{"formula": "SrClBr", "sg": "#166", "xc": "PBEsol", "remark": "without LO-TO splitting", "top optical phonon [cm-1]": 173}
{"formula": "BaRh2GeAs", "sg": "I4mm", "case": "-1.5% biaxial strain in the (001) plane", "xc": "MACE-MPA-0 (machine-learned potential)", "remark": "without LO-TO splitting", "top optical phonon [cm-1]": 247}
{"formula": "Ba₄Li₃AgP₄", "sg": "#44", "xc": "r2SCAN", "remark": "without LO-TO splitting", "top optical phonon [cm-1]": 366}
{"formula": "D022 TaAl₃", "xc": "vdW-DF3-opt2", "remark": "without LO-TO splitting", "top optical phonon [cm-1]": 353}
{"formula": "AlB₄P₃As₂", "sg": "#160", "xc": "PET-OMAD-S (machine-learned potential)", "remark": "without LO-TO splitting", "top optical phonon [cm-1]": 752}
{"formula": "In₄Al₂AsSb₅", "sg": "#156", "case": "-2% (0001) biaxial strain", "xc": "PET-OMat-S (machine-learned potential)", "remark": "without LO-TO splitting", "top optical phonon [cm-1]": 308}
{"formula": "Zr₆ZnAg", "sg": "#200", "xc": "MACE-MPA-0 (machine-learned potential)", "remark": "without LO-TO splitting", "top optical phonon [cm-1]": 146}
{"formula": "ZnS", "sg": "#186", "case": "ε_[11̄00] = +1%, uniaxial", "observed": "unstrained ZnS (F-43m): highest zone-centre phonon = 277.5 cm⁻¹ (16 K, Raman scattering)", "xc": "PBEsol", "remark": "without LO-TO splitting", "top optical phonon [cm-1]": 338}
{"formula": "Ag₂HgGeTe₄", "sg": "#82", "case": "-1.5% (001) biaxial strain", "xc": "r2SCAN", "remark": "without LO-TO splitting", "top optical phonon [cm-1]": 212}
{"formula": "Sn₃Pb₃Si₂", "sg": "#156", "xc": "MACE-MPA-0 (machine-learned potential)", "remark": "without LO-TO splitting", "top optical phonon [cm-1]": 338}
{"formula": "Hf4GaGeC2", "sg": "P-6m2", "xc": "PET-OMat-S (machine-learned potential)", "remark": "without LO-TO splitting", "top optical phonon [cm-1]": 580}
{"formula": "smithsonite (ZnCO₃)", "case": "-3% (112̄0) biaxial strain", "observed": "unstrained ZnCO3 (R-3c): highest zone-centre phonon = 1408 cm⁻¹ (powder, Raman)", "xc": "PBEsol", "remark": "without LO-TO splitting", "top optical phonon [cm-1]": 1425}
{"formula": "HgF", "sg": "#139", "case": "P = 2 GPa", "xc": "HSE06+D3", "remark": "without LO-TO splitting", "top optical phonon [cm-1]": 348}
{"formula": "ScIr₃", "sg": "#221", "case": "in the unit cell of TiIr₃", "xc": "LDA", "remark": "without LO-TO splitting", "top optical phonon [cm-1]": 297}
{"formula": "Ti₂MoAlN₂", "sg": "#44", "xc": "PET-MAD-S 1.6 (machine-learned potential)", "remark": "without LO-TO splitting", "top optical phonon [cm-1]": 687}
{"formula": "Pt₂Si", "sg": "#71", "case": "in the unit cell of Cu₂Si", "xc": "PET-OMAD-S (machine-learned potential)", "remark": "without LO-TO splitting", "top optical phonon [cm-1]": 391}